Calculated properties

PET-OMAD-S (machine-learned potential) predicts that Li2BaI4 (P-42m) (remark: without LO-TO splitting) has an ω_max(Γ) of 296 cm⁻¹.
MACE-MPA-0 (machine-learned potential) gives ScGa3O6 (Cm) (remark: without LO-TO splitting) an ω_max(Γ) of 697 cm⁻¹.
PBEsol gives RhPt (R-3m) (biaxially strained by +1.6% in the (0001) plane, cell otherwise fixed) (remark: without LO-TO splitting) an ω_max(Γ) of 219 cm⁻¹.
When unstrained SiO2 (P3221) is measured, the highest zone-centre phonon is 1157 cm⁻¹ (1.5 K, infrared reflectivity fit). BKS (force field) predicts that alpha-quartz SiO2 (P3221) (-3% biaxial strain in the (0001) plane, other dimensions held) (remark: without LO-TO splitting) has an ω_max(Γ) of 1230 cm⁻¹.
PET-OMat-S (machine-learned potential) predicts that BaLa3P3S (P-6m2) (remark: without LO-TO splitting) has an ω_max(Γ) of 257 cm⁻¹.
When NiSi (Pnma) is measured, the highest zone-centre phonon is 398 cm⁻¹ (film, Raman scattering at room temperature). PBEsol predicts that nickel monosilicide (Pmmn) ((100)-plane biaxial strain: +1.2%) (remark: without LO-TO splitting) has an ω_max(Γ) of 396 cm⁻¹.
MACE-MPA-0+D3(BJ) (machine-learned potential) predicts that Sn2GeSiO8 (Cmmm) (remark: without LO-TO splitting) has an ω_max(Γ) of 801 cm⁻¹.
SevenNet-0 (machine-learned potential) gives Si3Ge3N8 (R3) (remark: without LO-TO splitting) an ω_max(Γ) of 872 cm⁻¹.
MACE-MPA-0 (machine-learned potential) predicts that MgZn2S2Te (Imm2) (remark: without LO-TO splitting) has an ω_max(Γ) of 313 cm⁻¹.
SevenNet-0 (machine-learned potential) gives ThPd2H2 (P6/mmm) (remark: doubtful: it relaxed to a cell whose proportions differ from the given one's by over 8%; without LO-TO splitting) an ω_max(Γ) of 1168 cm⁻¹.
MEAM (force field) predicts that Mn3Fe5 (Cmm2) (remark: without LO-TO splitting) has an ω_max(Γ) of 269 cm⁻¹.
PET-OMAD-S (machine-learned potential) predicts that SnPbSi (Cm) (remark: without LO-TO splitting) has an ω_max(Γ) of 418 cm⁻¹.
r2SCAN gives hcp rhenium ((0001)-plane biaxial strain: +1.5%) (remark: without LO-TO splitting) an ω_max(Γ) of 102 cm⁻¹.
PBEsol gives L12 Pt3Fe (Pm-3m) (remark: not the ground state; without LO-TO splitting) an ω_max(Γ) of 195 cm⁻¹.
MACE-MPA-0 (machine-learned potential) predicts that Ag9In2Sn (P2/m) (remark: without LO-TO splitting) has an ω_max(Γ) of 128 cm⁻¹.
PBE gives Hg2ZnTe3 (C2) (+0.5% axial strain in the [100] direction) (remark: without LO-TO splitting) an ω_max(Γ) of 182 cm⁻¹.
PET-MAD-S 1.6 (machine-learned potential) predicts that Hg2SSe (P3m1) (lattice parameters set to Cd2SSe values) (remark: without LO-TO splitting) has an ω_max(Γ) of 274 cm⁻¹.
MACE-MPA-0 (machine-learned potential) predicts that PtFeCo (I4mm) (remark: doubtful: it relaxed to a cell whose proportions differ from the given one's by over 8%; without LO-TO splitting) has an ω_max(Γ) of 210 cm⁻¹.
SevenNet-0+D3(BJ) (machine-learned potential) gives LaScAl2O6 (P21/c) (remark: without LO-TO splitting) an ω_max(Γ) of 844 cm⁻¹.
PET-MAD-S 1.6 (machine-learned potential) gives barium hafnium sulfide (P3m1) (remark: without LO-TO splitting) an ω_max(Γ) of 366 cm⁻¹.
PBEsol gives LaIrPb3 (I4mm) (remark: without LO-TO splitting) an ω_max(Γ) of 171 cm⁻¹.
r2SCAN gives disodium oxide (Pn-3m) (lattice parameters set to Ag2O values) (remark: without LO-TO splitting) an ω_max(Γ) of 566 cm⁻¹.
PET-OMat-S (machine-learned potential) predicts that PtCoGeSi (Pmn21) (remark: without LO-TO splitting) has an ω_max(Γ) of 370 cm⁻¹.
Experiment gives GaAs (F-43m) at ambient pressure a highest zone-centre phonon of 269.1 cm⁻¹ (polycrystal, 295 K, micro-Raman). GFN1-xTB (tight binding) predicts that gallium(III) arsenide (I4mm) (pressure: 1.5 GPa) (remark: without LO-TO splitting) has an ω_max(Γ) of 168 cm⁻¹.